First-principles data

We ran DFT-r2SCAN on SrPb$_{3}$Hf$_{3}$TeO$_{13}$ (No. 160) (NM calculation) and found that its crystallographic density D$_{x}$ is 8.58 g/cm^3 and its E$_{coh}$ is 5.83 eV/atom.
We ran DFT-HSE06 on Ni(NH$_{3}$)$_{2}$C$_{2}$O$_{4}$ (No. 15) and found that its calculated smallest direct band-gap energy E$_{g}$,dir is 4.37 eV.
When NdGa3(BO3)4 (R32) is calculated with DFT-HSE06 (remark: 4f levels left out), the calculated electronic band gap is 6.75 eV.
We ran r2SCAN+rVV10 on Ag$_{3}$SbTe$_{3}$ (No. 62) and found that its bulk modulus is 24 GPa.
We ran r2SCAN+rVV10 on CsLiCdTe$_{2}$ (No. 119) and found that its net magnetic moment μ is 0.00 μB per atom.
We ran DFT-HSE06 on AuAsS (P21/c) and found that its calculated smallest direct band-gap energy E$_{g}$,dir is 0.58 eV.
We ran G0W0 with the Bethe-Salpeter equation (from r2SCAN) on Sc$_{2}$TiO$_{5}$ (No. 63) and found that its lowest direct excitonic transition energy from G₀W₀ and the Bethe–Salpeter equation is 4.43 eV and its calculated exciton binding energy E$_{b}$ accounted for in the optical band gap is 1.06 eV.
We ran DFT-r2SCAN on TiNbIr2 (P4/mmm) and found that its bulk modulus is 261 GPa.
When LiSi$_{2}$P$_{3}$ (No. 9) is calculated with LAK, the atomic volume is 19.1 Å^3/atom.
We ran DFT-r2SCAN on TiBaN2 (P4/nmm) and found that its crystallographic density D$_{x}$ is 5.55 g/cm^3, its E$_{hull}$ (compound itself excluded from the hull) is -117 meV/atom and its E$_{coh}$ is 5.60 eV/atom.
When Ca$_{4}$Se$_{3}$Cl$_{2}$ (No. 166) is calculated with r2SCAN+rVV10, the shear modulus is 22 GPa and the Young's modulus is 54 GPa.
When Cu$_{7}$Ge(1 1 0) surface (No. 225) is calculated with DFT-r2SCAN, the vacuum work function is 4.43 eV.
When TaAu$_{2}$(10-10) surface (No. 191) is calculated with DFT-r2SCAN, the E$_{surf}$ is 1.69 J/m2.
We ran ab initio molecular dynamics (r2SCAN, at a learned potential's melting point) on Ca$_{5}$Al$_{2}$Bi$_{6}$ (No. 55) (remark: with its light atoms made heavier) and found that its AIMD mean atomic diffusivity in the liquid at the calculated T$_{m}$ is 1.3 10⁻⁵ cm²/s.
We ran DFT-r2SCAN on ScCuSi (No. 62) and found that its bulk modulus is 121 GPa.
When Y$_{3}$Ni$_{2}$Si$_{2}$ (No. 71) is calculated with DFT-r2SCAN, the formation energy is -0.73 eV/atom.
When CaNi$_{4}$B$_{4}$ (No. 86) is calculated with DFT-r2SCAN, the calculated electronic band gap is 0.00 eV.
When BaCaFe4O7 (Cc) (transition: Néel) is calculated with HSE06 fit to orders, the Curie–Weiss temperature Θ$_{CW}$ from a spin-model fit to HSE06 energies of magnetic orders is -619 K.
We ran DFT-r2SCAN on AlTiTaO6 (P42nm) and found that its net magnetic moment μ is 0.00 μB per atom.
When La$_{3}$SnSi(0 2 1) surface (No. 65) is calculated with DFT-r2SCAN, the E$_{surf}$ is 0.90 J/m2.
When β-K2SO4-type cesium selenate (No. 62) is calculated with DFT-r2SCAN, the atomic volume is 21.8 Å^3/atom. Measurements on it find a volume of 21.71 Å³/atom (diffraction).
When MnCoRhGa (No. 216) is calculated with DFT-r2SCAN, the bulk modulus is 169 GPa.
We ran r2SCAN+U on SrV$_{4}$O$_{8}$ (No. 12) and found that its bulk modulus is 83 GPa.
We ran DFT-HSE06 on Rb$_{2}$CoPd$_{2}$S$_{4}$ (No. 12) and found that its atomic volume is 24.9 Å^3/atom.
We ran DFT-r2SCAN on Sc$_{4}$ZnS$_{2}$(1 3 1) surface (No. 63) and found that its E$_{surf}$ is 1.14 J/m2.
We ran r2SCAN+rVV10 on calcium hydride bromide (No. 129) and found that its crystallographic density D$_{x}$ is 3.47 g/cm^3, its E$_{hull}$ (compound itself excluded from the hull) is -42 meV/atom and its E$_{coh}$ is 3.56 eV/atom. Experiment gives it a density of 3.38 g/cm³ (PbClF type, 298 K).
We ran r2SCAN+rVV10 on the (001) surface of AgCd2InS4 (Cm) and found that its E$_{surf}$ is 0.53 J/m2.
We ran DD-RSH-CAM with spin-orbit coupling on alpha-zinc pyrovanadate and found that its calculated difference between the lowest direct and fundamental band gaps (E$_{dir}$ − E$_{g}$) in DD-RSH-CAM is 0.11 eV.
We ran PBEsol+DMFT at 600 K with J = 0.7 eV and a fixed double counting on Nb$_{2}$MnCo$_{3}$ (No. 194) (j: 0.7, double counting: fixed, bands: pbesol, kelvin: 600) and found that its minimum of the magnetic-ion character at the VBM and at the CBM (DMFT, 0 if gapless or if the gap is set by a wide band) is 0.00 %.
We ran r2SCAN+rVV10 on rubidium germanium bromide (No. 33) and found that its bulk modulus is 14 GPa.
We ran DFT-r2SCAN on Ti$_{3}$Pd$_{2}$(1 1 0) surface (No. 123) and found that its vacuum work function is 4.03 eV.
When Pd$_{4}$CuHg$_{3}$ (No. 123) is calculated with DFT-r2SCAN, the atomic volume is 16.4 Å^3/atom.